DFT results

- TiMn$_2$ Laves phase: SevenNet-l3i5 (machine-learned potential) formation energy -0.35 eV per atom; vs observed: formation enthalpy -86.75 kJ/mol, or -0.2997 eV/atom (298 K, drop calorimetry)
- hexagonal InMnO$_3$ [P6$_3$/mmc], ferromagnetic: r2SCAN (remark: doubtful: it includes the strain energy of another functional's geometry) formation energy -1.96 eV per atom
- In2CO [R-3m]: LDA (remark: doubtful: it includes the strain energy of another functional's geometry) formation energy -0.07 eV per atom
- Na2LiClBr2 [P3m1]: PET-MAD-S 1.6 (machine-learned potential) formation energy -1.94 eV per atom
- orthorhombic ZrTiSi$_4$ [Amm2]: PET-OMat-S (machine-learned potential) formation energy -0.59 eV per atom
- hexagonal CoIn$_2$TiN$_4$ [P-6m2]: PET-OMat-S (machine-learned potential) formation energy -0.11 eV per atom
- orthorhombic VNbC$_2$ [Imma]: PBE formation energy -0.50 eV per atom
- hexagonal BaTl$_2$ [P6/mmm]: PET-OMat-S (machine-learned potential) formation energy -0.37 eV per atom
- Hf3AlC2 MAX phase [P63/mmc]: WC (remark: doubtful: it includes the strain energy of another functional's geometry) formation energy -0.86 eV per atom
- In3GaBi4 [P-43m]: r²SCAN+rVV10 (remark: doubtful: it includes the strain energy of another functional's geometry) formation energy -0.01 eV per atom
- Li6CS [P-6m2]: r2SCAN formation energy -0.38 eV per atom
- hexagonal HfSiC$_2$ [P6$_3$mc]: r²SCAN+rVV10 formation energy -0.16 eV per atom
- trigonal Hf$_3$V$_2$Te$_{10}$ [P-3m1]: LDA (remark: doubtful: it includes the strain energy of another functional's geometry) formation energy -0.58 eV per atom
- Cu3NbSe2S2 [Cmm2]: PBE formation energy -0.58 eV per atom
- Ge2SnN4 [P21/m]: PBE+rVV10L (remark: doubtful: it includes the strain energy of another functional's geometry) formation energy 0.04 eV per atom
- tetragonal TiReFeNi [P4mm]: TPSS (remark: doubtful: it includes the strain energy of another functional's geometry) formation energy 0.00 eV per atom
- cubic MgLiF$_3$ [Pm-3m]: r2SCAN formation energy -3.38 eV per atom
- tetragonal tungsten digermanide [I4/mmm]: LDA formation energy -0.04 eV per atom
- orthorhombic TlAuO [Cmme]: PBEsol formation energy -0.24 eV per atom
- trigonal Bi$_5$SbSe$_2$Te$_7$ [P3m1]: rVV10 formation energy -0.24 eV per atom
- monoclinic Ag$_2$H$_2$OTe [Pm]: PBEsol formation energy -0.16 eV per atom
- monoclinic BiSbSe$_3$ [Cm]: PET-OMAD-S (machine-learned potential) (remark: doubtful: it includes the strain energy of another functional's geometry) formation energy -0.27 eV per atom
- YTaO4 [P21]: MACE-MPA-0 (machine-learned potential) formation energy -3.35 eV per atom; vs observed: YTaO4 (M' monoclinic, P2/c): formation enthalpy -2067 kJ/mol (powder, 298 K, oxide melt solution calorimetry with literature oxide enthalpies)
- Zn2PF [P-6m2]: SevenNet-l3i5 (machine-learned potential) formation energy -0.85 eV per atom